Simulation summary

Formula & Space group & System & measured & Theory & Remark & Mean atomic volume [Å³ per atom] \\
\hline
ZrS2 & Fd-3m, no. 227 & - & - & WC & - & 22.8 \\
Al2Pd & Fm-3m, no. 225 & +3.6% equibiaxial strain in (001) & - & LAK & - & 18.1 \\
AgYO2 & P63/mmc, no. 194 & - & - & DFT (PBEsol) & - & 16.1 \\
KGaGeS4 & I-4 & - & - & vdW-DF2 & - & 27.8 \\
Co3Ag2Cu3 & P3m1 & - & - & r2SCAN+rVV10 & - & 12.7 \\
Co2BaB2 & I4/mmm, no. 139 & - & - & DFT (PBEsol) & - & 14.5 \\
Ti2VC3 & P-3m1 & - & - & WC & - & 9.5 \\
GaLiSe2 & P-4m2, no. 115 & - & GaLiSe2 (Pna21): volume = 22.98 Å³/atom (diffraction) & PET-MAD-S 1.6+D3(BJ) (machine-learned potential) & - & 22.6 \\
SnSiO4 & I41/a & - & - & DFT (PBEsol) & - & 9.8 \\
Rb2KTeH & P4/mmm & - & - & DFT-LDA & - & 30.4 \\
ZnCuCoZr & F-43m, no. 216 & - & - & rSCAN & - & 14.5 \\
Nb3Pd2 & I4/mmm & - & - & r2SCAN+rVV10 & - & 16.4 \\
V7Re & I4/mmm & - & - & OFR2 & - & 13.2 \\
As2STeSe & P2/m, no. 10 & - & - & rVV10 & - & 25.1 \\
Si2C & I-4m2, no. 119 & - & - & SevenNet-0 (machine-learned potential) & doubtful: it relaxed to a cell whose proportions differ from the given one's by over 8% & 13.1 \\
Al2InScN4 & P-4m2, no. 115 & +2.4% equibiaxial strain in (100) & - & rSCAN & - & 13.0 \\
Al2ZnLaSi & Fmm2, no. 42 & - & - & vdW-DF2 & - & 21.0 \\
AuCs5I4 & I4/mmm, no. 139 & - & - & r2SCAN+D3(BJ) & - & 55.6 \\
Si2Al & P4/mmm & - & - & SOGGA & - & 15.1 \\
Pt2Rb3CsH4 & Amm2, no. 38 & - & - & BEEF-vdW & - & 26.0 \\
RuV & P4/mmm, no. 123 & - & volume = 13.55 Å³/atom (diffraction) & DFT-LDA & - & 12.8 \\
Ge7STe6 & R-3m, no. 166 & - & - & MACE-MPA-0 (machine-learned potential) & - & 26.0 \\
MgZnPt2O6 & R3 & - & - & MACE-MPA-0 (machine-learned potential) & - & 10.9 \\
YRb3Br6 & R-3, no. 148 & - & - & SevenNet-0 (machine-learned potential) & - & 42.0 \\
Zn5MgS4Te2 & P3m1, no. 156 & - & - & DFT (PBEsol) & - & 22.6 \\
MnNa3H6 & R-3, no. 148 & -1.2% equibiaxial strain in (11-20) & - & r2SCAN meta-GGA & - & 10.5 \\
Ni2V3 & I4/mmm, no. 139 & [001] axis strained uniaxially by +2% & - & r2SCAN meta-GGA & - & 12.0 \\
Al2GaN3 & P31m, no. 157 & - & - & DFT (PBEsol) & - & 10.8 \\
SnPbSSe & P2/m, no. 10 & - & - & MACE-MPA-0 (machine-learned potential) & - & 27.7 \\
Mn2CrSi & Fm-3m, no. 225 & - & - & mBEEF & - & 10.6 \\
Nb3W4 & R3m, no. 160 & - & - & r2SCAN meta-GGA & - & 16.6 \\
PtYP & P-6m2, no. 187 & - & - & WC & - & 18.7 \\